First-principles data

## delta-TiH2 (space group #225)
GGA-PBE results
DOS within ~0.2 eV of E_F: 0.583 states/eV per atom
mean Fermi speed: 1.895 10⁵ m/s

## LaAlGe (space group #109), biaxial ε_∥ = +1.2%, (001) plane
GGA-PBEsol results
remark: doubtful
DOS within ~0.2 eV of E_F: 0.218 states/eV per atom

## Al (space group Fm-3m), at 6 GPa
r²SCAN results
DOS within ~0.2 eV of E_F: 0.335 states/eV per atom
mean Fermi speed: 15.41 10⁵ m/s
direction-averaged Drude plasma frequency: 12.39 eV
orientation-averaged ρλ product: 5.408 10⁻¹⁶ Ω m²
measured: Al (Fm-3m) at ambient pressure: plasma energy 14.98 eV, product of resistivity and mean free path 7.6 10⁻¹⁶ Ω m² (single crystal, by Fuchs' model, residual resistivity against thickness)

## A15 Nb3Sn
GGA-PBEsol results
DOS within ~0.2 eV of E_F: 1.420 states/eV per atom

## fcc Cu, 4 GPa
r²SCAN results
DOS within ~0.2 eV of E_F: 0.281 states/eV per atom
mean Fermi speed: 11.48 10⁵ m/s
direction-averaged Drude plasma frequency: 9.360 eV
orientation-averaged ρλ product: 6.477 10⁻¹⁶ Ω m²
measured: Cu (Fm-3m) at ambient pressure: plasma energy 9.3 eV (optical constants)

## rock-salt ZrC
GGA-PBEsol results
DOS within ~0.2 eV of E_F: 0.153 states/eV per atom
mean Fermi speed: 5.575 10⁵ m/s
Voigt–Reuss–Hill shear modulus: 170.2 GPa
Young's modulus (Voigt–Reuss–Hill average): 411.8 GPa
elastic constant C11: 498.2 GPa
elastic constant C12: 105.9 GPa
measured: shear modulus 172 GPa (single crystal, 298 K), Young's modulus 407 GPa (cubic, 293 K, polycrystal average from single-crystal data), C11 472 GPa (rock salt, single crystal), C12 100 GPa (rock salt (B1))

## rock-salt TiC (space group #225), under uniaxial strain of -1.5% in the [111] direction, other dimensions fixed
GGA-PBEsol results
DOS within ~0.2 eV of E_F: 0.148 states/eV per atom
direction-averaged Drude plasma frequency: 3.634 eV
free-carrier plasma energy in the ab plane: 3.558 eV
Drude plasma energy ħω_p along the c axis: 3.781 eV
orientation-averaged ρλ product: 23.34 10⁻¹⁶ Ω m²
in-plane ρλ product: 24.69 10⁻¹⁶ Ω m²

## VNb3N4 (space group #187), at the lattice parameters of VW3N4
WC results
DOS within ~0.2 eV of E_F: 0.127 states/eV per atom

## KTaSe3 (space group Pm-3m)
GGA-PBEsol results
DOS within ~0.2 eV of E_F: 0.419 states/eV per atom
Voigt–Reuss–Hill shear modulus: 34.58 GPa
Young's modulus (Voigt–Reuss–Hill average): 89.59 GPa
elastic constant C11: 151.3 GPa
elastic constant C12: 33.82 GPa
elastic constant C44: 23.90 GPa

## TiMo2Pt (space group #131)
r²SCAN results
DOS within ~0.2 eV of E_F: 1.211 states/eV per atom

## Pt3In (space group #221), at the lattice parameters of Ag3In
AM05 results
DOS within ~0.2 eV of E_F: 0.861 states/eV per atom
mean Fermi speed: 3.519 10⁵ m/s

## NbZr3N4 (space group #123)
GGA-PBE results
DOS within ~0.2 eV of E_F: 0.383 states/eV per atom

## YAl2Si2 (space group P-3m1)
LDA results
DOS within ~0.2 eV of E_F: 0.323 states/eV per atom

## 2H-Ag, uniaxially strained by +3% along [1-100]
PBE+rVV10L results
DOS within ~0.2 eV of E_F: 0.285 states/eV per atom
mean Fermi speed: 13.02 10⁵ m/s
direction-averaged Drude plasma frequency: 9.017 eV
orientation-averaged ρλ product: 8.390 10⁻¹⁶ Ω m²
measured: unstrained Ag (Fm-3m): plasma energy 9.2 eV (Drude fit with constant interband permittivity)

## TiAgIn2 (space group #156)
GGA-PBE results
DOS within ~0.2 eV of E_F: 0.753 states/eV per atom
mean Fermi speed: 2.647 10⁵ m/s

## CoCuAl3 (space group #156)
r²SCAN results
DOS within ~0.2 eV of E_F: 0.248 states/eV per atom
Voigt–Reuss–Hill shear modulus: 93.55 GPa
Young's modulus (Voigt–Reuss–Hill average): 228.3 GPa
elastic constant C11: 255.6 GPa
elastic constant C12: 81.79 GPa
elastic constant C13: 62.35 GPa